Calculated properties

* magnesium cadmium zinc oxide Mg2CdZnO4 (space group P3m1), -2% biaxial strain in the (11-20) plane: WC theoretical smallest direct gap 0.852 eV
* intermetallic Fe2PtPd (space group Cmmm), at 6 GPa: PBEsol longest distance from Fe to its first shell of neighbours 2.657 Å, change in volume -2.626 %
* GeSi3O8 (space group Pmmm): CHGNet 0.3.0+D3(BJ) (machine-learned potential) volume 8.3 Å³/atom
* RuNiSi (space group F-43m): PBEsol elastic constant C11 224.8 GPa, elastic constant C12 206.4 GPa, elastic constant C44 -3.52 GPa
* zinc manganese titanium oxide ZnMn2Ti2O8 (space group Cmce): PBE+U largest spin moment on one atom 3.860 μB
* AlBN2 (space group P-3m1), at 3 GPa: PBE+D3(BJ) electron effective mass 0.64 m_e
* La3Ag (space group P63/mmc), at 3 GPa: LDA density of states within about 0.2 eV of the Fermi level 1.215 states/eV per atom
* Ta5WN6 (space group P-31m): PBEsol (remark: doubtful: it includes the strain energy of another functional's geometry) formation energy -1.03 eV/atom
* PbGeF8 (space group C2/m): r2SCAN+rVV10 electron effective mass 0.78 m_e
* Rb2Na4Mn2O5 (space group P42/mnm): PBE+U lattice constant a 6.636 Å, lattice constant c 10.65 Å
* Cd3Se4 (space group C2/m): WC (remark: doubtful: it includes the strain energy of another functional's geometry) formation energy -0.39 eV/atom
* Ti4C3N (space group Pm-3m): SevenNet-0 (machine-learned potential) shear modulus (Hill average) 157.4 GPa, Young's modulus (Hill average) 395.8 GPa, elastic constant C11 524.7 GPa, elastic constant C12 145.6 GPa, elastic constant C44 138.9 GPa
* AlB2-type chromium diboride, at 4 GPa: AM05 magnetic moment 0.07 μB/atom
* MoReS2Se2 (space group Cm): PBE+D3(BJ) shortest distance from Mo to its first shell of neighbours 2.394 Å, longest distance from Mo to its first shell of neighbours 2.561 Å
* intermetallic MnCoPtNi (space group Pmmm): PBE density of states within about 0.2 eV of the Fermi level 1.062 states/eV per atom, spin polarisation near the Fermi level 34.20 %, largest spin moment on one atom 2.813 μB
* CSiO4 (space group R-3m), at 8 GPa: LDA volume 12.9 Å³/atom
* tungsten vanadium oxide WVO4 (space group Pnc2): RPBE density of states within about 0.4 eV of the Fermi level 0.485 states/eV per atom, spin polarisation near the Fermi level 54.54 %, largest spin moment on one atom 2.050 μB
* SbAsN2, sheet, +2.25% biaxial strain in its plane: PW91 energy relative to the unstrained cell 7.640 meV/atom, mean in-plane stress, positive in tension 1.642 N/m
* TaNbCN (space group Amm2), started as Pm: r²SCAN density of states within about 0.4 eV of the Fermi level 0.398 states/eV per atom
* rubidium silver copper bromide RbAgCuBr4 (space group P4_2/mmc), -1% biaxial strain in the (100) plane: PET-OMat-S (machine-learned potential) volume 36.5 Å³/atom
* Ge2Sn5C5 (space group P3m1): PBE density of states within about 0.4 eV of the Fermi level 0.313 states/eV per atom
* 3C-silicon carbide (space group F-43m): GFN1-xTB (tight binding) volume 11.3 Å³/atom [expt.: volume 10.35 Å³/atom (diffraction)]
* intermetallic Sr2Ga3Al5 (space group P2): PBEsol lattice constant a 6.212 Å, lattice constant b 6.230 Å, lattice constant c 6.306 Å, density 4.036 g/cm³, mean distance to the nearest neighbour 2.744 Å, β of the conventional cell 118.9 °
* lanthanum silver hafnium oxide LaAgHf2O6 (space group P4/mmm): SCAN (remark: doubtful) hole mass (harmonic mean over directions) 1.753 m_e